Computed values

Ag3TlSe2 (space group No. 12), -1.6% (001) biaxial strain; PET-OMAD-S (machine-learned potential); volume 22.3 Å³/atom
Zr2HfCo6Si6 (space group No. 12); DFT (PBEsol); volume 13.1 Å³/atom
PbAg2Si (space group No. 194); MACE-MPA-0 (machine-learned potential); volume 23.0 Å³/atom
rock-salt HfN (space group Fm-3m); SCAN; volume 11.3 Å³/atom; vs measured: volume = 11.53 Å³/atom (diffraction)
cadmium sulphide (CdS) (space group No. 186); DFT (PBE); volume 26.0 Å³/atom; vs measured: CdS (F-43m): volume = 24.81 Å³/atom (diffraction)
Pb3ZrSn2O9 (space group Cmmm); r2SCAN meta-GGA; volume 13.9 Å³/atom
Zn3Cd2S3Se2 (space group No. 160); PET-OMAD-S (machine-learned potential); volume 22.6 Å³/atom
InPS4 (space group No. 82), at 2 GPa; DFT (PBE); volume 23.7 Å³/atom; vs measured: InPS4 (I-4) at ambient pressure: volume = 23.87 Å³/atom (diffraction)
CdEu (space group No. 166); MACE-MPA-0 (machine-learned potential) (remark: doubtful: it relaxed to a cell whose proportions differ from the given one's by over 8%); volume 34.1 Å³/atom
Nb2TaP3 (space group No. 164); SevenNet-0 (machine-learned potential); volume 16.3 Å³/atom
CsCl-type PdLi (space group No. 221); DFT (PBE); volume 13.5 Å³/atom; vs measured: volume = 13.19 Å³/atom (diffraction)
CrNb3N4 (space group No. 44), at 3 GPa; DFT (PBEsol); volume 9.9 Å³/atom
rhombohedral aluminum carbide; DFT (PBE); volume 11.7 Å³/atom; vs measured: volume = 11.42 Å³/atom (diffraction)
V6AuSi (space group Pm-3); DFT (PBE); volume 13.8 Å³/atom
WSiO4 (space group No. 123), at 5 GPa; RPBE; volume 9.2 Å³/atom
ZnHg2STe2 (space group No. 44); DFT (PBE); volume 31.0 Å³/atom
zinc-blende aluminum phosphide, +1.5% [001] uniaxial strain; DFT (PBE); volume 21.0 Å³/atom
Ta2LuY5O14 (space group No. 12); SevenNet-l3i5 (machine-learned potential); volume 13.4 Å³/atom
Pb4SSe2Te (space group C2/m); PET-MAD-S 1.6 (machine-learned potential); volume 30.2 Å³/atom
NiMnAl2 (space group No. 123), -3% (100) biaxial strain; DFT (PBE); volume 12.2 Å³/atom
zirconium titanate (ZrTiO4) (space group No. 11), at 3 GPa; r2SCAN meta-GGA (remark: doubtful: the cell's symmetry or starting geometry may have kept it from a lower structure); volume 10.9 Å³/atom
SnSi4C5 (space group No. 156), -3% [1-100] uniaxial strain; GFN1-xTB (tight binding); volume 11.5 Å³/atom
MoReSe4 (space group P-6m2); PBE+D3(BJ); volume 19.3 Å³/atom
Co2LiO4 (space group No. 10), -0.75% [010] uniaxial strain; SevenNet-0 (machine-learned potential); volume 9.5 Å³/atom
VTaP2 (space group No. 5), -0.5% (001) biaxial strain; r2SCAN meta-GGA; volume 14.5 Å³/atom
GaInAs2 (space group No. 123); r2SCAN meta-GGA; volume 21.9 Å³/atom
MoTi2N3 (space group No. 71), at 4 GPa; MACE-MPA-0 (machine-learned potential); volume 9.6 Å³/atom
Ca2AlBiO6 (space group Fm-3m), at 6 GPa; r2SCAN meta-GGA; volume 11.6 Å³/atom
NiPdSi (space group No. 38); PET-OMat-S (machine-learned potential); volume 13.0 Å³/atom
Ni2BaGeSi (space group No. 107); PET-OMat-S (machine-learned potential); volume 20.0 Å³/atom
CuGe2 (space group No. 140), initial space group Fmmm, No. 69; DFT (PBEsol); volume 15.7 Å³/atom
sodium tetraiodoindate (NaInI4) (space group No. 156); LDA+SOC; volume 33.0 Å³/atom; vs measured: NaInI4 (P21/c): volume = 42.34 Å³/atom (diffraction)